r2SCAN+rVV10 and r2SCAN predicts that altaite (lead monotelluride) has a scattering efficiency of the most intense Raman band of 0 ×10⁻⁹ per cm per sr, a total Raman scattering efficiency of 0 ×10⁻⁹ per cm per sr and a mean optical dielectric constant of 23.48. In experiments on it, the electronic permittivity is 32 (rock salt, 298 K). r2SCAN meta-GGA gives CsCl-type ScZn a scattering efficiency of the most intense Raman band of 0 ×10⁻⁹ per cm per sr and a total Raman scattering efficiency of 0 ×10⁻⁹ per cm per sr. r2SCAN meta-GGA predicts that antiperovskite Ca3AuN has a scattering efficiency of the most intense Raman band of 0 ×10⁻⁹ per cm per sr and a total Raman scattering efficiency of 0 ×10⁻⁹ per cm per sr. r2SCAN meta-GGA predicts that TiTaN2 (space group #123) has a scattering efficiency of the most intense Raman band of 0 ×10⁻⁹ per cm per sr and a total Raman scattering efficiency of 0 ×10⁻⁹ per cm per sr. r2SCAN meta-GGA predicts that CsCl-type LaHg (space group #221) has a scattering efficiency of the most intense Raman band of 0 ×10⁻⁹ per cm per sr and a total Raman scattering efficiency of 0 ×10⁻⁹ per cm per sr. r2SCAN+rVV10 predicts that NaCl-type thulium monobismuthide has a scattering efficiency of the most intense Raman band of 0 ×10⁻⁹ per cm per sr and a total Raman scattering efficiency of 0 ×10⁻⁹ per cm per sr. r2SCAN meta-GGA gives cubic perovskite barium metastannate a scattering efficiency of the most intense Raman band of 0 ×10⁻⁹ per cm per sr, a total Raman scattering efficiency of 0 ×10⁻⁹ per cm per sr and a mean optical dielectric constant of 4.35. Experimentally, it has an electronic permittivity of 4.3 (cubic perovskite, single crystal, 300 K, spectroscopic ellipsometry). r2SCAN meta-GGA gives CsCl-type RhZn a scattering efficiency of the most intense Raman band of 0 ×10⁻⁹ per cm per sr and a total Raman scattering efficiency of 0 ×10⁻⁹ per cm per sr. r2SCAN meta-GGA predicts that ScCo3C (space group #221) has a scattering efficiency of the most intense Raman band of 0 ×10⁻⁹ per cm per sr and a total Raman scattering efficiency of 0 ×10⁻⁹ per cm per sr. r2SCAN meta-GGA gives B2 CoAl (space group Pm-3m) a scattering efficiency of the most intense Raman band of 0 ×10⁻⁹ per cm per sr and a total Raman scattering efficiency of 0 ×10⁻⁹ per cm per sr. r2SCAN meta-GGA gives L12 FePd3 (space group Pm-3m) a scattering efficiency of the most intense Raman band of 0 ×10⁻⁹ per cm per sr and a total Raman scattering efficiency of 0 ×10⁻⁹ per cm per sr. r2SCAN meta-GGA gives rock-salt MnN (space group Fm-3m) a scattering efficiency of the most intense Raman band of 0 ×10⁻⁹ per cm per sr and a total Raman scattering efficiency of 0 ×10⁻⁹ per cm per sr.